Benchmark for Cu(NH3)2Br (C2/c)

Volume: calculated: r2SCAN+rVV10 10.86 Å³/atom | measured: 11.30 Å³/atom (100 K, diffraction)